Simulation summary

GGA-PBEsol predicts that MgCdTe₂ (space group P3m1, No. 156) (remark: without LO-TO splitting) has a highest Γ-point phonon frequency of 245 1/cm. MS2 predicts that VSnS₃Se (space group P3m1, No. 156) (ε_[1-100] = -3.6%, uniaxial) has a calculated band gap Eg of 0.00 eV. GGA-PBE predicts that CsTlClF2 (space group Imm2) (remark: without LO-TO splitting) has a highest Γ-point phonon frequency of 355 1/cm. In experiments on unstrained AgCl (Fm-3m), the volume is 21.33 Å³/atom (diffraction). GFN1-xTB (tight binding) predicts that rock-salt AgCl (space group Fm-3m, No. 225) (-3% biaxial strain parallel to (111)) has a volume of 21.5 Å^3/atom. GGA-PBE predicts that Ti₈BiO₇ (space group Cmmm, No. 65) (+1.2% biaxial strain parallel to (001)) has an a-axis length of 7.947 Å, a unit-cell parameter b of 17.12 Å, a c lattice constant of 3.006 Å, a mass density of 5.715 g/cm3, an average nearest-neighbor distance ⟨dNN⟩ of 2.085 Å and a minimum first-shell distance around Ti of 1.994 Å. r²SCAN gives Ta2Nb3N5 (space group C2/m) (at 2 GPa) a longest N bond length in the first coordination shell of 2.264 Å and a (V − V0)/V0 of -0.617 %. PBE+D3(BJ) predicts that AuAlTeSe (space group Pmm2) (at 8 GPa) has a volume of 20.6 Å^3/atom. GGA-PBEsol predicts that Pb2ZrGeN4 (space group Cm) (at 10 GPa) has an a-axis length of 9.378 Å, a unit-cell parameter b of 5.719 Å, a c lattice constant of 5.309 Å, a mass density of 8.938 g/cm3, an average nearest-neighbor distance ⟨dNN⟩ of 1.965 Å and a minimum first-shell distance around Ge of 1.811 Å.